Crystal; Space group; System; experiment; Theory; Remark; Result
Sn8AuSb; C222, #21; (100) biaxial strain, ε = +3%; -; DFT-PBE; -; "lattice constant a 6.434 Å; lattice constant b 12.95 Å; lattice constant c 6.982 Å; density 7.239 g/cm³; mean distance to the nearest neighbour 2.983 Å; shortest distance from Sn to its first shell of neighbours 2.935 Å"
Al6P3As2Sb; C2, #5; -; -; DFT-PBE; -; hole mass (harmonic mean over directions) 0.285 m_e
zinc-blende GaP; F-43m, #216; under 3 GPa; GaP (sphalerite, F-43m) at ambient pressure: hole mass 0.67 m_e; DFT (LDA); -; hole mass (harmonic mean over directions) 0.217 m_e
wurtzite SnC; -; -; -; DFT-PBE; -; "density 6.645 g/cm³; mean distance to the nearest neighbour 2.195 Å; lattice constant a 3.585 Å; lattice constant c 5.869 Å; mean distance from the Sn site to its 4 nearest neighbours 2.197 Å"
Ni3PtGe4; Cmmm, #65; under 4 GPa; -; PET-OMat-S (machine-learned potential); -; volume 13.6 Å³ per atom
CoIrRuTa; Pmmm, #47; +0.8% strain applied along the [100] axis; -; PET-OMat-S (machine-learned potential); -; "energy relative to the unstrained cell 0.604 meV/atom; uniaxial stress, positive in tension 1.722 GPa"
ordered Ge0.2Si0.8; Cm, #8; -; Ge0.2Si0.8 (alloy, amorphous): optical gap 1.62 eV (film, hydrogenated (a-Si1-xGex:H), glow discharge); HSE06@PBE; -; theoretical band gap 1.13 eV
Hg2Cd; P6/mmm, #191; -; -; DFT-PBEsol; -; "density 12.46 g/cm³; mean distance to the nearest neighbour 2.976 Å; lattice constant a 5.148 Å; lattice constant c 2.984 Å; mean distance from the Cd site to its 14 nearest neighbours 3.277 Å"
fluorite-type CoSi2; Fm-3m, #225; under 12 GPa; -; DFT (r2SCAN); -; theoretical band gap 0.00 eV
ordered In0.5Ga0.5S; P-6m2, #187; -; -; PBE+D3(BJ); doubtful; "mean electronic relative permittivity 6.814; long-wavelength refractive index (mean over directions) 2.610"
LuMo2FeO8; P1; -; -; PBE+U; -; largest spin moment on one atom 3.750 μB
SrHfC3N6; R3; -; -; DFT (LDA); doubtful; hole mass (harmonic mean over directions) 1.832 m_e
SOD-MgO; -; -; -; WC; doubtful: it includes the strain energy of another functional's geometry; energy relative to the rocksalt structure 196.6 meV/atom
AlBN2; P-6m2, #187; -; -; DFT (LDA); -; formation energy -0.88 eV per atom
AlNaK2F6; Fm-3m, #225; (111) biaxial strain, ε = -2%; -; PBE+D3(BJ); -; mean electron effective mass 0.53 electron masses
Fe3Y2Ge5; Ibam, #72; -; -; DFT-PBE; -; volume 16.5 Å³ per atom
cubic TiSrO3; -; -; highest zone-centre phonon 546.1 cm⁻¹ (cubic perovskite, single crystal, 300 K, FTIR reflectivity); r²SCAN+rVV10; without LO-TO splitting; highest zone-center phonon frequency 554 cm⁻¹
Ta4C3N; Pm-3m; -; -; DFT-PBE; -; formation energy -0.70 eV per atom
ordered In0.5Sc0.5N; P3m1, #156; under 3 GPa; -; GW (G₀W₀@PBE); -; theoretical smallest direct gap 2.216 eV
rh-In2O3; -; (0001) biaxial strain, ε = +2%; -; PBEsol+D3(BJ); -; lowest optical phonon at the zone centre (negative if imaginary) 120.5 cm⁻¹
Hf2P; P-62m, #189; (0001) biaxial strain, ε = +3%; -; DFT (LDA); -; density of states within about 0.2 eV of the Fermi level 0.905 states/eV per atom
NiAs-type BiRh; P63/mmc, #194; -; volume 20.55 Å³/atom (diffraction); DFT-PBE; -; volume 21.6 Å³ per atom
VCoO4; Cmmm, #65; +1% equibiaxial strain in (010), other strain components zero; -; CHGNet 0.3.0 (machine-learned potential); -; "energy relative to the unstrained cell 1.774 meV/atom; mean in-plane stress, positive in tension 2.821 GPa"
ordered AlP0.25As0.75; Cm, #8; -; -; AM05; doubtful: it includes the strain energy of another functional's geometry; formation energy -0.42 eV per atom
CuIrMn2; Pmmm, #47; +2.4% strain applied along the [100] axis; -; DFT-PBE; -; "longest distance from Mn to its first shell of neighbours 2.790 Å; mean transverse strain -0.523 %"
Mn3CoTi2O8; I212121; -; -; PBE+U; -; volume 11.9 Å³ per atom
InF3; Pm-3m, #221; (001) biaxial strain, ε = -3.6%; unstrained InF3 (R-3c): volume 15.19 Å³/atom (diffraction); DFT-PBEsol; -; volume 16.6 Å³ per atom
TiSiO4; Cmmm; -0.5% biaxial strain in the (001) plane; -; hybrid DFT (HSE06); -; theoretical band gap 2.67 eV
MgSnO2; P4mm, #99; -; -; SCAN; doubtful: it includes the strain energy of another functional's geometry; formation energy -1.94 eV per atom
ordered Cd0.5Zn0.5O; P3m1, #156; -; -; PBE+D4; -; lowest optical phonon at the zone centre (negative if imaginary) 59.51 cm⁻¹
NaCl-type SnS; -; -; SnS (Pnma): formation enthalpy -100 kJ/mol (298 K); DFT (r2SCAN); doubtful: it includes the strain energy of another functional's geometry; formation energy -0.39 eV per atom
Al2Ti5C3 MAX phase; -; -1% strain applied along the [0001] axis; unstrained Al2Ti5C3 (R-3m): a = 3.064, c = 48.23 Å (powder, X-ray diffraction); DFT-PBE; -; "lattice constant a 3.080 Å; lattice constant c 48.08 Å; density 4.153 g/cm³; mean distance to the nearest neighbour 2.257 Å; shortest distance from C to its first shell of neighbours 2.074 Å; longest distance from C to its first shell of neighbours 2.195 Å"